First-principles data

Q: What does GGA-PBEsol give for a neutral Cu_i center in SrCuP [P6_3/mmc] (24-atom cell, from the pure elements)?
A: The formation energy is 2.52 eV.

Task: estimate the BLYP result for a Pt_Sc center in ScFeO3 [R32] (1 in 8) (remark: not the ground state).
Answer: net spin moment of the cell 39 μB and largest spin moment on one atom 4.032 μB

Q: What does GGA-PBEsol give for BaSrTi2O6 (BST 50/50) [Pmm2]?
A: The lattice constant a is 3.922 Å, the lattice constant b is 5.583 Å, the lattice constant c is 5.594 Å, the density is 5.648 g/cm³, the mean distance to the nearest neighbour is 2.068 Å and the mean distance from Ti to its 6 nearest neighbours is 1.973 Å.

Task: estimate the r²SCAN result for a (010)-oriented surface of InGaAlP3 [Imm2] (7.9 Å film).
Answer: surface energy 0.86 J/m2

Task: estimate the PBE+D3(BJ) result for InGaSe2 [P6_3mc] (remark: without LO-TO splitting).
Answer: highest zone-center phonon frequency 266 cm-1

Task: estimate the GGA-PBEsol result for the (100) surface of monoclinic InGaO3 [C2/m] (19.1 Å film).
Answer: electron affinity 4.97 eV

Q: What does GGA-PBE give for a neutral N vacancy (site 7 of 8) in Al3B5N8 [Cm] (32-atom cell, from the pure elements) (remark: doubtful: it includes the strain energy of another functional's geometry)?
A: The formation energy is 5.90 eV.

Q: What does LDA give for a (001)-oriented surface of TiGeSi [C2/c] (6.5 Å film) (remark: doubtful: it includes the strain energy of another functional's geometry)?
A: The surface energy is 2.10 J/m2.

Task: estimate the r²SCAN result for a Cr_Mo center in WMo2C3 [P-6m2] (1 in 8).
Answer: density of states within about 0.4 eV of the Fermi level 0.211 states/eV per atom

Q: What does HSE06 give for a (010)-oriented surface of Cd3ZnSSe3 [Cm] (10.4 Å film)?
A: The electron affinity is 3.82 eV.

Q: What does GGA-PBEsol give for In2Si25C27 [Imm2] (middle pair) (remark: doubtful)?
A: The net spin moment of the cell is 0.354 μB, the largest spin moment on one atom is 0.017 μB and the interaction energy of the pair (negative for attraction) is -0.270 eV.

Q: What does PET-MAD-S 1.6 (machine-learned potential) give for ferroelectric LN?
A: The volume is 10.5 Å³/atom.
In the lab, it shows a volume of 10.62 Å³/atom (300 K, diffraction).